Within PBE, orthorhombic LiZnPO<sub>4</sub> (lithium zinc phosphate) in Pnma (remark: doubtful) is found to have a m<sub>h</sub>* (harmonic average over directions) of 2.132 m₀.
rock-salt niobium monocarbide in Fm-3m was studied in vdW-DF-cx, where its elastic constant C<sub>44</sub> equals 164.4 GPa, its VRH Poisson's ratio equals 0.233, its longitudinal wave speed c<sub>L</sub> in a polycrystal equals 8.726 km/s, its transverse wave speed c<sub>T</sub> in a polycrystalline solid equals 5.149 km/s and its Θ<sub>D</sub> (elastic) equals 757.8 K. When it is measured, the C44 is 150 GPa (rock salt, single crystal), the Poisson's ratio is 0.229 and the Debye temperature is 761 K (calorimetric, per gram-atom basis, average or preferred value, low-temperature heat capacity).
ScSbO4 in I-4 was studied in PBEsol, where its formation energy equals -2.1 eV per atom.
Within r²SCAN, hexagonal CsVBr<sub>3</sub> (cesium vanadium bromide) in P6<sub>3</sub>/mmc (+4.5% biaxial strain parallel to (10-10)) (remark: not the ground state) is found to have a largest local magnetic moment (spin contribution) of 2.597 μB, an E(ε) − E(0) of 13.46 meV per atom and an average in-plane stress (tensile positive) of 1.340 GPa. As measured, unstrained CsVBr3 (CsNiCl3 type, P63/mmc) has an ordered moment of 1.87 μB (for V, neutron diffraction).
Within r²SCAN, tetragonal VNb<sub>2</sub>MoSi<sub>8</sub> (vanadium niobium molybdenum silicide) in P4/mmm (remark: doubtful: it includes the strain energy of another functional's geometry) is found to have a formation energy of -0.4 eV per atom.
Within PET-MAD-S 1.6 (machine-learned potential), orthorhombic ordered Sn<sub>0.5</sub>Ge<sub>0.5</sub>O<sub>2</sub> in Cmmm (remark: without LO-TO splitting) is found to have a highest phonon wavenumber at q = 0 (without LO–TO splitting) of 803 cm-1.
orthorhombic NaLaZr<sub>2</sub>O<sub>6</sub> (sodium lanthanum zirconium oxide) in Amm2 was studied in r²SCAN (remark: doubtful), where its effective mass of electrons equals 0.83 m₀.
Within PBE, RhPt2Ni in P3m1 is found to have a Drude plasma energy ħω_p along the c axis of 5.296 eV, a ρ<sub>0λ</sub> averaged over transport directions of 5.067 10⁻¹⁶ Ω m², a basal-plane resistivity scaling figure of merit (ρ<sub>0λ</sub>) of 4.570 10⁻¹⁶ Ω m² and a ρλ figure of merit for c-axis transport of 6.473 10⁻¹⁶ Ω m².
Within LDA, RuAl2 in I4/mmm (at 5 GPa) is found to have a min. optical phonon freq. at Γ (imag. as negative) of 271.1 cm-1.
trigonal NiCo<sub>9</sub>Al<sub>2</sub> intermetallic in P-3m1 (at a pressure of 2.5 GPa) was studied in SevenNet-l3i5 (machine-learned potential), where its cell volume per atom equals 11 Å³/atom.
Within PBEsol, rhombohedral Ge2 N4 Sn1 in R3m is found to have a crystallographic density D<sub>x</sub> of 6.859 g/cm3, an average nearest-neighbor distance ⟨d<sub>NN</sub>⟩ of 1.985 angstrom, a cell parameter a of 6.007 angstrom, a lattice parameter c of 14.87 angstrom and an average distance from the Sn site to its first coordination shell of 2.087 angstrom.
orthorhombic BaTiO<sub>3</sub> (BTO) in Amm2 (+1.2% biaxial strain parallel to (100)) was studied in PBE, where its cell parameter a equals 3.944 angstrom, its b equals 5.868 angstrom, its lattice parameter c equals 5.921 angstrom, its crystallographic density D<sub>x</sub> equals 5.652 g/cm3, its average nearest-neighbor distance ⟨d<sub>NN</sub>⟩ equals 2.058 angstrom and its minimum first-shell coordination distance d<sub>min</sub> of Ti equals 1.838 angstrom. Experimentally, BaTiO3 (Amm2) has a = 3.99, b = 5.669, c = 5.682 Å (diffraction, on the paper's own axes). Experimentally, unstrained BaTiO3 (tetragonal, P4mm) has a density of 6000 kg/m³, or 6 g/cm³.
Within SevenNet-0 (machine-learned potential), cubic ordered AlSb<sub>0.75</sub>As<sub>0.25</sub> in P-43m is found to have a min. optical phonon freq. at Γ (imag. as negative) of 74.40 cm-1.
Within optB88-vdW, trigonal ordered Zr<sub>0.5</sub>Ti<sub>0.5</sub>S<sub>2</sub> in P-3m1 ([0001], [1-100] shear strain component = +1.8%) is found to have a min. optical phonon freq. at Γ (imag. as negative) of -63.31 cm-1.
Within HSE06@PBE, trigonal Cd1 S2 Se1 Zn2 in P3m1 is found to have a calculated band gap E<sub>g</sub> of 1.6 eV.
Within PBEsol, Fe3NiB2 in Fmm2 (+2.4% shear strain between [100] and [010]) is found to have a calculated band gap E<sub>g</sub> of 0.0 eV.
Within PET-OMAD-S+D3(BJ) (machine-learned potential), trigonal Ga6 In2 Se7 Te1 in P3m1 ([1-100], [0001] shear strain component = +3.6%) is found to have an E(ε) − E(0) of 1.166 meV per atom and a stress in shear of 0.372 GPa.
Within PBE, O3-sodium cobalt oxide (at a pressure of 5 GPa) is found to have a volumetric strain of -3.331 %.
Within PBE, A15 Ta<sub>3</sub>Sb is found to have a N(E) within ~0.2 eV of E<sub>F</sub> of 0.365 states/eV per atom.
monoclinic zirconium dioxide in P2<sub>1</sub>/c (-3% biaxial strain parallel to (001)) was studied in PBEsol, where its cell parameter a equals 4.974 angstrom, its b equals 5.056 angstrom, its lattice parameter c equals 5.451 angstrom, its crystallographic density D<sub>x</sub> equals 6.039 g/cm3, its average nearest-neighbor distance ⟨d<sub>NN</sub>⟩ equals 2.039 angstrom and its minimum first-shell coordination distance d<sub>min</sub> of O equals 2.000 angstrom. As measured, ZrO2 (P21/c) has a = 5.148, b = 5.203, c = 5.316 Å (on the paper's own axes). As measured, unstrained ZrO2 (monoclinic, P21/c) has a density of 5.65 g/cm³.
Within PBE, trigonal TiRu<sub>3</sub>Al<sub>2</sub> intermetallic in P-3m1 is found to have a N(E) within ~0.2 eV of E<sub>F</sub> of 0.616 states/eV per atom, a Drude plasma energy ħω_p averaged over directions of 4.445 eV, an ab-plane unscreened plasma frequency of 4.608 eV, a Drude plasma energy ħω_p along the c axis of 4.099 eV, a ρ<sub>0λ</sub> averaged over transport directions of 10.77 10⁻¹⁶ Ω m² and a basal-plane resistivity scaling figure of merit (ρ<sub>0λ</sub>) of 10.38 10⁻¹⁶ Ω m².
Within AM05, cubic Zn<sub>2</sub>C (zinc carbide) in Fm-3m is found to have a min. optical phonon freq. at Γ (imag. as negative) of 207.6 cm-1.
rhombohedral La<sub>2</sub>ScAlO<sub>6</sub> (lanthanum scandium aluminum oxide) in R-3 was studied in PBEsol (remark: without LO-TO splitting), where its highest phonon wavenumber at q = 0 (without LO–TO splitting) equals 720 cm-1.
Within PET-OMat-S (machine-learned potential), RhNi2Fe3 in P3m1 is found to have a compression modulus of 179 GPa.